| Crystal | Symmetry | System | Functional | Average volume per atom [Å3/atom] | measured |
|---|---|---|---|---|---|
| SnAg2SeSTe | Cc | - | SOGGA | 27.0 | - |
| AgCNTe | Cm | - | DFT-r2SCAN | 29.5 | - |
| In5CuBa | P4/mmm | - | AM05 | 25.6 | - |
| LaBa3 | Fm-3m | - | DFT-HSE06 | 56.7 | - |
| Al2Ru4WTi | P4/mmm | - | AM05 | 13.8 | - |
| GaAl2N3 | P63mc | -0.5% biaxial strain in the (0001) plane | PET-OMat-S (machine-learned potential) | 10.9 | - |
| NiAs-type TiS | - | (10-10) biaxial strain, ε = -2.4% | r²SCAN+rVV10 | 14.4 | unstrained TiS (P63/mmc): volume 15.18 Å³/atom (diffraction) |
| Sc2S3 | C2/m | - | r²SCAN+D3(BJ)-ATM+SOC | 20.9 | - |
| PbPd5 | R32 | - | optB88-vdW | 16.6 | - |
| h-BN | - | - | rev-vdW-DF2 | 8.9 | volume 9.04 Å³/atom (diffraction) |
| Sn3Te2Se | R32 | - | DFT-HSE06 | 30.4 | - |
| Al3Ga2Ta | P-4m2 | - | optB88-vdW | 17.4 | - |
| CdAg2GeS4 | I-4 | (001) biaxial strain, ε = +1.5% | PBEsol+D3(BJ) | 21.9 | - |
| AlGaInN3 | P3m1 | +1% uniaxial strain parallel to [0001] | DFT-PBEsol | 12.5 | - |
| SnCu2La2 | Cmmm | - | HISS | 24.6 | - |
| wurtz-stannite CdAg2SiS4 | - | (010) biaxial strain, ε = +1.2% | MACE-MPA-0+D3(BJ) (machine-learned potential) | 22.2 | - |
| ScCsSeTe | R3m | - | DFT-r2SCAN | 32.8 | - |
| ordered GeS0.2Se0.6Te0.2 | R3m | (0001) biaxial strain, ε = -1% | DFT-HSE06 | 23.5 | - |
| ordered Mg0.5Cd0.25Zn0.25Se | P-4m2 | (110) biaxial strain, ε = +1% | DFT-r2SCAN | 26.1 | - |
| SnScBa | P4/nmm | - | DFT (LDA) | 31.6 | - |
| PdNi2Ga | P4/mmm | - | DFT-PBEsol | 12.2 | - |
| ZnCdMgS3 | P3m1 | (0001) biaxial strain, ε = -2.4% | DFT-PBEsol | 21.5 | - |
| KIBr2 | R-3m | - | DFT-r2SCAN | 36.8 | - |
| Zn3PdRh2 | P4/mmm | (100) biaxial strain, ε = +0.5% | r²SCAN+D3(BJ)-ATM | 13.4 | - |